Calculated properties

* Ga$_{6}$PAs$_{4}$Sb (P3m1): PBEsol (remark: without LO-TO splitting) highest optical phonon frequency at Γ 343 cm-1
* La$_{4}$Zr (R$\bar{3}$m), pressure: 2 GPa: PET-MAD-S 1.6 (machine-learned potential) (remark: without LO-TO splitting) highest optical phonon frequency at Γ 117 cm-1
* TiHg$_{2}$Cu$_{3}$ (P$\bar{3}$m1): r2SCAN (remark: without LO-TO splitting) highest optical phonon frequency at Γ 218 cm-1
* cubic caesium silver bismuth bromide: r2SCAN (remark: without LO-TO splitting) highest optical phonon frequency at Γ 174 cm-1 [experiment: highest zone-centre phonon 177 cm⁻¹ (by Raman spectroscopy, on a single crystal)]
* CaAgIn (I4/mmm): PBEsol (remark: without LO-TO splitting) highest optical phonon frequency at Γ 168 cm-1
* MgAlGaSnAs4 (I-4), at 1 GPa: PBEsol (remark: without LO-TO splitting) highest optical phonon frequency at Γ 336 cm-1
* Sc$_{2}$PN (P4/mmm), pressure: 3 GPa: PET-OMat-S (machine-learned potential) (remark: without LO-TO splitting) highest optical phonon frequency at Γ 436 cm-1
* Y$_{2}$SiTe (I4$_{1}$/amd): PBEsol (remark: without LO-TO splitting) highest optical phonon frequency at Γ 293 cm-1
* Al2Tl2TeSe3 (P3m1): HSE06 (remark: without LO-TO splitting) highest optical phonon frequency at Γ 357 cm-1
* Cs2BaZn2Se3S (Cm): HSE06 (remark: without LO-TO splitting) highest optical phonon frequency at Γ 261 cm-1
* Sc2SnSb (R-3m): MACE-MPA-0 (machine-learned potential) (remark: without LO-TO splitting) highest optical phonon frequency at Γ 205 cm-1
* BeCdSi2As4 (I-4), -2.25% uniaxial strain along [001], other dimensions held: r2SCAN (remark: without LO-TO splitting) highest optical phonon frequency at Γ 482 cm-1